Calculated properties

GGA-PBEsol run on cubic ordered Mg0.5Hg0.5In2S4 in No. 216, +1.5% (110) biaxial strain finished: volume = 23.0 Å³/atom
GFN1-xTB (tight binding) run on 10H-SiC in No. 156, under biaxial strain of +3.6% in the (0001) plane, other dimensions fixed finished: energy relative to the unstrained cell = 44.08 meV/atom, mean in-plane stress, positive in tension = 16.07 GPa
GGA-PBE run on IrCuAl6 in P-6m2, at 10 GPa finished: volume = 14.5 Å³/atom
PBE+D3(BJ) run on trigonal NbWSSe3 in No. 156, under biaxial strain of +2% in the (0001) plane, other dimensions fixed finished: calculated band gap = 0.00 eV
GGA-PBE run on PtS2, sheet, +2.4% biaxial strain in its plane finished: electron affinity = 4.69 eV
GGA-PBEsol run on MgTiO3 in P4mm (remark: doubtful) finished: hole mass (harmonic mean over directions) = 1.390 m_e
PET-OMAD-S (machine-learned potential) run on trigonal CSi2 in No. 164 finished: volume = 12.8 Å³/atom
LAK run on trigonal ScBN2 in No. 156 finished: mean electron effective mass = 0.27 m_e
GGA-PBE run on hexagonal VMnFe4 in No. 186 (remark: doubtful) finished: net magnetic moment = 1.28 μB/atom
GGA-PBE run on hexagonal SiP2O7 in No. 176 finished: mean electron effective mass = 0.54 m_e
GGA-PBEsol run on hexagonal TiAl in No. 187, -0.8% (11-20) biaxial strain finished: lowest optical phonon at the zone centre (negative if imaginary) = 175.0 cm⁻¹
WC run on orthorhombic TiTaO4 in No. 65, in the unit cell of TiVO4 finished: calculated band gap = 0.00 eV
PBEsol+U run on t-ZrO2 finished: volume = 11.1 Å³/atom; vs experiment: volume 11.13 Å³/atom (diffraction)
r²SCAN run on orthorhombic ZrTaNb2N4 in No. 25, under biaxial strain of -3% in the (001) plane, other dimensions fixed finished: density of states within about 0.2 eV of the Fermi level = 0.306 states/eV per atom, energy relative to the unstrained cell = 51.48 meV/atom, mean in-plane stress, positive in tension = -26.50 GPa
r²SCAN run on tetragonal LaPd2As2 in No. 123 finished: lowest optical phonon at the zone centre (negative if imaginary) = 75.07 cm⁻¹
GGA-PBE run on ScCo6Sn4Ge2 in P6/mmm finished: net magnetic moment = 0.00 μB/atom
MACE-MPA-0 (machine-learned potential) run on rhombohedral LiBiO2 in No. 166 (remark: without LO-TO splitting) finished: highest zone-center phonon frequency = 386 cm-1
GW (G0W0@PBE) run on cubic Rb2SnBr6 finished: calculated band gap = 3.06 eV
vdW-DF-cx run on KSrHfBiO6 in F-43m finished: calculated band gap = 1.02 eV
GGA-PBE run on monoclinic LaY5O9 in No. 8, under biaxial strain of +1.6% in the (001) plane, other dimensions fixed (remark: doubtful) finished: hole mass (harmonic mean over directions) = 4.778 m_e
GGA-PBEsol run on orthorhombic HfZr2O6 in No. 71, under 1.5 GPa pressure finished: volume = 10.7 Å³/atom
GW (G0W0@LDA) run on Al2SbAs in P-4m2 finished: calculated smallest direct gap = 1.048 eV
PBE+rVV10L run on Ir4SiGe3 in Cm finished: calculated band gap = 0.00 eV
SevenNet-l3i5+D3(BJ) (machine-learned potential) run on tetragonal Gd2O2Te in No. 139 finished: lowest optical phonon at the zone centre (negative if imaginary) = 63.88 cm⁻¹